First-principles data

compound	symmetry	system	experiment	method	remark	net magnetization [μ_B/atom]
CuZr	Pm-3m	-	-	DFT (PBE)	doubtful	0.00
CuGaCr2Se6	R3	-	-	HSE06 hybrid DFT	-	0.45
double perovskite Ba2CoMoO6	-	-	-	SCAN	-	0.30
Mn9Co2ZnO16	C2	-	-	PBE+U	-	0.04
manganese diboride (MnB2)	P6/mmm	-	saturation moment per atom 0.0833 μB (AlB2 type, bulk magnetic measurements)	BLYP	not the ground state	0.63
CoRu2Ni	P-6m2	-	-	DFT (PBE)	-	0.21
FePtNi2	P4mm	-	-	rSCAN	-	1.19
FeRuCo6Si8	R3	-	-	DFT (PBE)	-	0.10
GdFe6Si6	P6/mmm	-	-	PBE+U	-	0.00
BaSrRu2O6	P4/mmm	-	-	BLYP	-	0.39
Sr2RuNbO6	P4/mmm	P = 1.5 GPa	-	DFT (PBEsol)	-	0.01
BiFeO3	R3c	-	BiFeO3 (perovskite): saturation moment per atom 0.01 μB (in a saturating field, 5 K, weak ferromagnetism of canted antiferromagnet, epitaxial film, SQUID magnetometry)	WC	not the ground state	0.70
HfVS4	-	2D form, isotropic in-plane strain of +2%	-	DFT (PBE)	-	0.17
Co3Ni	P-6m2	-	-	r2SCAN meta-GGA	-	1.47
RhCo3	P-6m2	-	-	DFT (PBEsol)	-	1.42
AuFeV2O7	C2	+0.5% isotropic strain within the (001) plane	-	DFT (PBE)	-	0.45
FePd3B2	Fmm2	cell parameters taken from FeNi3B2	-	DFT (PBE)	-	0.23
MnNi4In	P63mc	-	-	DFT (PBE)	-	0.88
cubic Mn3Ga	Fm-3m	spins alternating (110) planes	Mn3Ga (cubic D0_3, Fm-3m): saturation moment per atom 0.133 μB (film, 300 K, on V-buffered MgO, possible atomic disorder)	MS2	-	0.00
Fe2CoPd	Imm2	on the lattice of Fe2CoNi	-	DFT (PBE)	-	1.73
TlCrMo2O8	P-3m1	-	-	r2SCAN meta-GGA	-	0.25
NaTi2VF11	C2/m	-	-	r2SCAN meta-GGA	-	0.20
Fe8Co5Ni3	P2/m	-0.8% isotropic strain within the (001) plane	-	DFT (PBE)	-	2.03
La2MnHfO6	P4/mmm	at 3 GPa	-	PBE+U	-	0.46
CuTi4AlSe8	F-43m	-	-	HSE06 hybrid DFT	-	0.28
FeCo5	Cm	+1.8% shear deformation between [001] and [010]	-	DFT (PBEsol)	-	1.69
B20 manganese silicide	-	-	saturation moment per atom 0.2 μB (cubic B20, single crystal, SQUID magnetometry)	AM05	-	0.42
ZrV6Pb2O18	P1	-	-	PBE+U	-	0.00
FePt2Ni9	P4/mmm	+2% [001] uniaxial strain	-	DFT (PBEsol)	-	0.80
Cu2CoPtAl4	Cmmm	+2% isotropic strain within the (100) plane	-	DFT-LDA	-	0.02
Mn6IrGe4	R-3m	-	-	DFT (PBE)	-	1.38
Ni2MnFe	P4/mmm	-	-	DFT (PBE)	-	1.88